DFT results

At the BEEF-vdW level, the (11-20) Ba2AuN surface [R3m] (d_slab = 4.0 Å) shows an ionisation energy of 3.02 eV.
At the r2SCAN+SOC level, a (010) slab of BiIn$_3$S$_6$ [#11] (7.7 Å thick film) (remark: doubtful: it includes the strain energy of another functional's geometry) shows a surface formation energy of 0.41 J m-2.
According to r2SCAN+D3(BJ), a neutral S vacancy (site 1 of 3) in Sb2SSeTe [P1] (simulation box of 30 atoms) has an average outward breathing displacement of the defect's nearest neighbours of -0.024 Å and a largest displacement of a host atom of 0.329 Å.
According to MS0, ordered ZrSn$_{0.25}$Si$_{0.25}$Ge$_{0.5}$ [#8] (remark: doubtful: it includes the strain energy of another functional's geometry) has an E$_f$ of -0.78 eV atom⁻¹.
At the r2SCAN+SOC level, a palladium dopant on a platinum site ($\mathrm{Pd_{Pt}}$) (next to 10 Pt and 2 W) in WPt$_8$ [#139] (1 in every 24 substituted) (remark: doubtful: it includes the strain energy of another functional's geometry) shows a ΔE$_{sub}$ of -0.06 eV.
According to LDA, a neutral In-on-Se antisite (site 4 of 4) in In3Se2S [P3m1] (48-atom cell) (remark: doubtful) has a total spin magnetic moment of the cell of 0.283 Bohr magnetons and a max. atomic spin moment m$_s$ of 0.077 Bohr magnetons.
According to PET-OMat-S (machine-learned potential), a neutral aluminum-on-gallium antisite ($\mathrm{Al_{Ga}}$) in ordered TiIrCoGa$_{0.5}$Al$_{0.5}$ [#115] (supercell size: 32 atoms, reference: pure elements) has a defect formation enthalpy ΔH$_f$ of -0.69 eV.
At the LDA level, a neutral Al-on-Ti antisite in TiRhCuAl [F-43m] (32-atom cell) shows a density of states within about 0.4 eV of the Fermi energy of 0.652 states/eV per atom.
According to MACE-MPA-0 (machine-learned potential), Se substituting for Te in Y10In3Te3 [P-62m] (1 in 6) has a ΔE$_{sub}$ of -0.22 eV.
At the r2SCAN+D4 level, a neutral As interstitial in SrCaAg2As2 [P-3m1] (24-atom cell, from the pure elements) shows a defect formation enthalpy ΔH$_f$ of 1.83 eV.
At the r2SCAN level, Hf$_4$CoAg [#123] shows a total magnetic moment per atom of 0.18 μ_B/atom.
At the PBEsol level, GaAlBSb$_3$ [#44] shows a Hill-averaged shear modulus G$_H$ of 36.23 GPa, a VRH-averaged elastic modulus E of 91.45 GPa, a Voigt-Reuss-Hill Poisson ratio ν$_{VRH}$ of 0.262, a longitudinal wave speed c$_L$ in a polycrystal of 4.624 km s⁻¹, a polycrystalline transverse sound velocity of 2.625 km s⁻¹ and an elastic Debye temperature θ$_D$ of 297.6 K.
According to r2SCAN, Sc6Te4S [C2/m] (remark: doubtful: the cell and its end members may not have kept one structure) has a ΔH$_{mix}$ relative to Sc$_6$S$_5$ (C2/m) and Sc$_6$Te$_5$ (C2/m) of -6.011 meV atom⁻¹.
According to WC, KHg$_4$Bi$_3$ [#123] has a density of states within about 0.4 eV of the Fermi energy of 0.340 states/eV per atom.
According to HSE06+D3, a sulfur dopant on an oxygen site ($\mathrm{S_{O}}$) (site 2 of 3) in NO$_3$Br [#19] (8.33% S doping) (remark: doubtful: two programs disagree under rVV10) has a cell parameter a of 4.697 Å, a cell parameter along the b axis of 6.580 Å and a mean dopant–nearest-neighbour distance of 1.737 Å.
According to r2SCAN, a neutral copper-on-silver antisite ($\mathrm{Cu_{Ag}}$) (next to 8 Ag and 4 In) in Ag$_4$CuIn [#8] (supercell size: 36 atoms, reference: pure elements) has a defect formation enthalpy ΔH$_f$ of 0.32 eV.
According to HSE06+D3, a two-dimensional crystal of GaAlSe$_3$ [#36] (1-layer-thick film) has a calculated smallest valence-to-conduction band gap at the same k-point of 3.022 eV.
According to BEEF-vdW, Cu$_4$GaTe$_5$ [#8] has a density of states within about 0.4 eV of the Fermi energy of 0.536 states/eV per atom.
At the vdW-DF2 level, a (010) slab of Hf$_2$TiN [#71] (6.1 Å thick film) shows a work function φ of 3.02 eV.
At the PBEsol level, a neutral silicon vacancy ($\mathrm{V_{Si}}$) (4-fold site) in Ca$_2$Ni$_4$InSi$_3$ [#115] (30 atoms/cell) shows a density of states within about 0.4 eV of the Fermi energy of 0.585 states/eV per atom.
According to HSEsol, Nb$_{17}$ReN$_{18}$ [#160] has a density of states within about 0.4 eV of the Fermi energy of 0.101 states/eV per atom.
According to mBEEF, a (001) slab of monazite-type SrSeO$_4$ (3.5 Å thick film) (remark: doubtful: it includes the strain energy of another functional's geometry) has a surface formation energy of 0.39 J m-2.
At the LDA level, ordered Hf$_{0.25}$Zr$_{0.75}$N [#123] (remark: doubtful: it includes the strain energy of another functional's geometry) shows an E$_f$ of -2.18 eV atom⁻¹.
At the HSE06 level, a (001) slab of Hf$_2$CuSi$_4$ [#63] (3.6 Å thick film) shows a density of states within about 0.2 eV of the Fermi energy of 0.468 states/eV per atom.
According to SevenNet-0 (machine-learned potential), Hg substituting for Ga (5-fold site) in CaPt4Ga6 [P-6m2] (1 in 18) (remark: doubtful: it relaxed to a cell whose proportions differ from the given one's by over 8%) has a ΔE$_{sub}$ of 1.19 eV.
According to PBEsol, a (11-20) slab of RuRh$_2$Co [#166] (5.3 Å thick film) has a work function φ of 4.69 eV.
According to r2SCAN, TiMoNi2Al4 [Pmm2] has a cell parameter a of 2.814 Å, a cell parameter along the b axis of 4.338 Å and a cell length c of 9.046 Å.
In the lab, TaSe2 (P63/mmc) shows a work function of 5.5 eV (film, 4 layers, in-situ ultraviolet photoemission). At the HSE06+D3(BJ) level, a two-dimensional crystal of TaSe$_2$ [#64] (1-layer-thick film) shows a work function φ of 5.56 eV.
At the r2SCAN level, a palladium dopant on a copper site ($\mathrm{Pd_{Cu}}$) in β-CuCNS [#186] (1 in every 8 substituted) shows a ΔE$_{sub}$ of 1.12 eV.
At the PET-OMAD-S (machine-learned potential) level, In$_5$AlAsP$_5$ [#146] shows a bulk elastic modulus of 65 GPa.
At the BEEF-vdW level, a (100) slab of Rh$_3$Al [#139] (7.6 Å thick film) shows a density of states within about 0.2 eV of the Fermi energy of 1.115 states/eV per atom.
According to HSE06, a neutral N vacancy (site 3 of 4) in Sn3Si3N8 [C2] (28-atom cell) has a calculated largest E$_g$ near the Fermi energy of 1.205 eV, a calculated occupied-unoccupied gap of 0.953 eV, a total spin magnetic moment of the cell of 1 Bohr magnetons and a max. atomic spin moment m$_s$ of 0.172 Bohr magnetons.